| compound | observed | method | formation energy [eV per atom] |
|---|---|---|---|
| S-phase Al₂CuMg | formation enthalpy = -63.3 kJ/mol | r²SCAN | -0.19 |